Simulation summary

Crystal & Symmetry & System & Functional & Calculated band gap [eV] & observed \\
\hline
Rb2AuF & R-3m & - & HSE06 & 2.38 & - \\
YRh2Zn3 & P6/mmm & - & SOGGA & 0.00 & - \\
InGa3BAs5 & Cm & - & HISS+SOC & 1.27 & - \\
cubic SrHfO3 & Pm-3m & at 10 GPa & HSE06 & 5.41 & SrHfO3 (cubic perovskite, Pm-3m) at ambient pressure: band gap = 6.1 eV \\
kawazulite (Bi2Te2Se) & - & +3% uniaxial strain parallel to [1-100] & evGW@r²SCAN & 0.51 & unstrained Bi2Te2Se (kawazulite, rhombohedral tetradymite-type, R-3m): band gap = 0.3 eV (single crystal, 295 K, infrared reflectance with Kramers-Kronig analysis) \\
Li4ZnN2 & R-3m & - & LDA & 1.13 & - \\
TiSnS4 & P-3m1 & under biaxial strain of +0.75% in the (0001) plane & LDA & 0.31 & - \\
Cd3SnS4 & P4/mmm & at the lattice parameters of Pb3SnS4 & r2SCAN & 0.00 & - \\
Ca3PbS4 & P4/mmm & external pressure of 4 GPa & DD-RSH-CAM & 1.66 & - \\
SrS2 & I4/mcm & external pressure of 4.5 GPa & HSE12 & 2.66 & SrS2 (C2/c): band gap = 2.47 eV (nanostructure, diffuse reflectance) \\
ReO3-type CaHfF6 & - & - & PBEsol & 7.50 & - \\
TiPd4 & I4/m & - & HSEsol & 0.00 & - \\
MgCd3Zn2Se6 & P3m1 & under biaxial strain of +1.6% in the (11-20) plane & DD-r²SCANH & 2.13 & - \\
Sn3Si4C3 & R3m & under biaxial strain of +2% in the (0001) plane & HISS & 0.00 & - \\
Ba4B2O6BrCl & P3m1 & - & DD-r²SCANH & 6.45 & - \\
MgZnTe2 & P-4m2 & +1.2% uniaxial strain parallel to [001] & DD-r²SCANH & 2.83 & - \\
WSnO4 & Pnna & - & DD-r²SCANH & 2.72 & band gap = 1.7 eV (α (orthorhombic), indirect, approximate) \\
TaCo5 & Cmmm & - & r²SCAN+rVV10 & 0.00 & - \\
Y2InBiO7 & Ama2 & - & evGW@r²SCAN & 3.38 & - \\
KSbS2 & C2/c & +1.5% uniaxial strain along [010], other dimensions held & r2SCAN & 1.85 & unstrained KSbS2 (C2/c): band gap = 1.67 eV (polycrystal, 300 K, database entry flagged as not calculated) \\
Mg2CdZnO4 & P-4m2 & at 2 GPa & evGW0@r²SCAN & 3.49 & - \\
MgHgZn2Te2Se2 & C2 & - & DD-r²SCANH & 2.09 & - \\
NaAgF2 & P21/m & uniaxial [100] strain of +2%, laterally clamped & HSE06 & 2.71 & - \\
CuCdGaSe3 & Cm & - & GW (G0W0@HSE06) & 0.78 & - \\
Ca2AlSi & Amm2 & - & r2SCAN & 0.00 & - \\
In4PN2Sb & P-4m2 & - & PBEsol+D3(BJ) & 0.00 & - \\
NiRh5 & P-6m2 & - & HSE06 & 0.00 & - \\
MoPt2 & Immm & +1.6% biaxial strain in the (100) plane, other dimensions held & HISS & 0.00 & - \\
SrRuRhP2 & I-4m2 & - & HSE06 & 0.00 & - \\
TiAl3-type Pd3In & - & +0.75% uniaxial strain parallel to [110] & HSE06 & 0.00 & - \\
Na3Ca3P2Sb & P-62m & - & mBEEF & 1.26 & - \\
ScW & P4/nmm & - & HSE06 & 0.00 & - \\